T2-MgAl2C2 | r2SCAN | V/N 11.4 Å3/atom; vs observed: volume = 11.49 Å³/atom (298 K, diffraction)